{"formula": "BN", "sg": "F-43m", "xc": "DFT-r2SCAN", "first-order pressure coefficient of the electronic gap [meV/GPa]": 3.3, "calculated dE_g/d ln V [eV]": -1.30, "calculated direct band gap deformation potential ∂E_g,dir/∂ln V [eV]": -5.01, "bulk modulus under hydrostatic loading [GPa]": 392, "lab value": "bulk modulus 400 GPa (zinc blende, 300 K, adiabatic, derived from elastic constants); BN (P63/mmc): pressure slope of the gap -36 meV/GPa (for the indirect gap, from the optical absorption edge)"}
{"formula": "Cu2Pd5Te", "sg": "I4/mmm", "xc": "DFT-r2SCAN", "ε_2^inter(0.5 eV)": 94, "ε_2^inter(0.75 eV)": 73, "ε_2^inter(1 eV)": 49, "ε_2^inter(1.25 eV)": 43, "ε_2^inter(1.5 eV)": 30, "ε_2^inter(2 eV)": 18}
{"formula": "Ga11ZnZrHf3", "sg": "P4mm", "xc": "DFT-r2SCAN", "N(E_F) including spin-orbit coupling [per eV per atom]": 0.22}
{"formula": "TiTaAlC", "sg": "P-3m1", "xc": "DFT-r2SCAN", "ħω_p [eV]": 3.36, "Fermi velocity v_F (rms) [×10⁵ m/s]": 5.02, "ρλ [×10⁻¹⁶ Ω m²]": 23.4, "minimum plasma energy ħω_p [eV]": 1.38, "Drude plasma energy (maximum over directions) [eV]": 4.00, "ρ_0λ along the best axis [×10⁻¹⁶ Ω m²]": 16.8}
{"formula": "In2Pt3Mg2", "sg": "R-3m", "xc": "DFT-r2SCAN", "400–700 nm absorption cross section per volume of a sphere in water in the small-particle limit [μm²/μm³]": 22, "700–1350 nm absorption cross section per volume of a sphere in water in the small-particle limit [μm²/μm³]": 3.5}
{"formula": "Ni4YAs2", "sg": "P4_2/mnm", "xc": "DFT-r2SCAN", "stiffness coefficient c11 [GPa]": 223, "stiffness coefficient c12 [GPa]": 118, "stiffness coefficient c13 [GPa]": 126, "stiffness coefficient c33 [GPa]": 261, "stiffness coefficient c44 [GPa]": 80.8, "stiffness coefficient c66 [GPa]": 78.6}
{"formula": "Ga2Zn15Sr2", "sg": "R-3m", "xc": "DFT-r2SCAN", "DOS at E_F [per eV per atom]": 0.18}
{"formula": "Rb2HfSb2O6", "sg": "C2/m", "xc": "r2SCAN+rVV10 shifted to the HSE06 gap", "absorption threshold for vertical transitions at α = 1 μm⁻¹ [eV]": 4.58, "calculated absorption onset relative to the band gap [eV]": 0.47, "absorption threshold for vertical transitions at α = 10 μm⁻¹ [eV]": 4.68, "absorption coefficient at 589 nm from direct transitions [per μm]": 0.00, "ideal PCE at 0.5 μm absorber thickness (direct transitions only) [%]": 0.0}